Simulation summary

Crystal  Symmetry  System  Theory  Result  lab value
Ni2SiO4  Fd-3m  -  r2SCAN+U  cell volume per atom 9.3 Å^3/atom  volume = 9.30 Å³/atom (296 K, diffraction)
tetragonal MnAlOsO₆  P4̄2₁m, #113  -  HSE06 hybrid DFT  calculated smallest direct band-gap energy E_g,dir 1.51 eV  -
orthorhombic V₆Fe₁₂Ga₅Ge  Pmmm, #47  -  r2SCAN meta-GGA  total magnetic moment per atom 0.00 μB per atom  -
YFeOs  Cmcm  -  r2SCAN meta-GGA  total magnetic moment per atom 0.84 μB per atom  -
hexagonal MgTi₃C₂  P6₃/mmc, #194  -  r2SCAN meta-GGA  mass per unit volume 3.87 g/cm3; E_coh per atom 5.88 eV/atom; DOS at E_F 0.399 per eV per atom  -
tetragonal Fe₆AlSi  P4/mmm, #123  (111)-oriented surface  r2SCAN meta-GGA  surface energy γ 2.35 J/m2  -
triclinic LaCoInO₅  P1̄, #2  -  r2SCAN+U  cell volume per atom 12.0 Å^3/atom  -
monoclinic Ca₂AlVO₆  Cc, #9  -  r2SCAN meta-GGA  total magnetic moment per atom 0.00 μB per atom  -
trigonal Sb₃S₄  P3̄m1, #164  -  r2SCAN+rVV10  total magnetic moment per atom 0.00 μB per atom  -
trigonal Y₂HfH₇  P3̄m1, #164  (0001)-oriented surface  r2SCAN meta-GGA  surface energy γ 0.68 J/m2  -
monoclinic Tl₂Ge₂S₅  C2/c, #15  gap: HSE06, wavelength: 589, thickness: 500  r2SCAN with independent particles and HSE06's gap, at 589 nm  refractive index at 589 nm (for photon energies below the direct gap) 2.56; Δn at 589 nm (for hν < direct E_g) 0.007  -
tetragonal TiCrMnC  P4/nmm, #129  (001)-oriented surface  DFT (PBEsol)  work function 4.14 eV  -
hexagonal WMn₂  P6₃/mmc, #194  -  r2SCAN meta-GGA  G-modulus 121 GPa; tensile modulus 289 GPa  -
tetragonal LaCdBiO  P4/nmm, #129  (102)-oriented surface  r2SCAN meta-GGA  valence band maximum below the vacuum level 3.13 eV  -
trigonal TaGe₉  P3̄1m, #162  -  r2SCAN meta-GGA  total magnetic moment per atom 0.00 μB per atom  -
trigonal YNiTiS₅  P3, #143  -  a learned potential, harmonic, on a structure that the potential relaxed and DFT didn't  lowest zone-center optical phonon frequency (MLIP, imaginary shown as negative) 22 cm^-1; maximum phonon frequency at Γ from a machine-learned interatomic potential (no NAC) 520 cm^-1; phonon ω_min over cell-doubling q (ML potential, < 0 if imaginary) 11 cm^-1; largest imaginary phonon frequency from a machine-learning potential (given as negative, 0 if none) 0 cm^-1; phonon ω_max (MLIP) 520 cm^-1; MLIP-predicted mean phonon wavenumber 231 cm^-1  -